crystal & space group & system & experimental value & functional & remark & result \\
\hline
Al4InP2As3 & Imm2 & - & - & DFT-HSE06 & - & calculated direct band gap 1.672 eV \\
palmierite-type V2Ba3O8 & - & - & band gap = 3.8 eV (powder, diffuse reflectance) & DFT (LDA) & - & calculated direct band gap 3.836 eV \\
Hg6Be2S5Se3 & P3m1 & - & - & DFT-HSE06 & - & calculated direct band gap 0.367 eV \\
GaAl3Se6 & Cm & (001) plane strained biaxially by +3%, remaining dimensions unchanged & - & DFT (LDA) & - & calculated direct band gap 1.843 eV \\
PtTe2O8 & C2/m & - & - & r²SCAN+rVV10 & - & calculated direct band gap 1.827 eV \\
ScSrBaSbO6 & R3 & - & - & GW (G0W0@r²SCAN) & - & calculated direct band gap 6.169 eV \\
SiGe & P-4m2 & +0.5% equibiaxial strain in (100) & - & DFT-HSE06 & - & calculated direct band gap 1.155 eV; median optical transition energy E_med 4.578 eV; strain-induced change in total energy 0.559 meV per atom; average of the two in-plane principal stresses (tension taken as positive) 0.983 GPa \\
AlScYLaO6 & R3 & -1.5% [11-20] uniaxial strain & - & DFT-r2SCAN & - & calculated direct band gap 4.937 eV \\
GaAlLi2K4P4 & I222 & -1.5% equibiaxial strain in (001) & - & Hartree-Fock & - & calculated direct band gap 8.086 eV \\
TaLi7O6 & R3 & -0.5% equibiaxial strain in (10-10) & - & DD-r²SCANH & - & calculated direct band gap 7.831 eV \\
In2ScN3 & P3m1 & - & - & r²SCAN0 & - & calculated direct band gap 2.547 eV \\
PbO2 & I4_1/amd & +3% equibiaxial strain in (100) & - & HSEsol & doubtful & calculated direct band gap 1.144 eV \\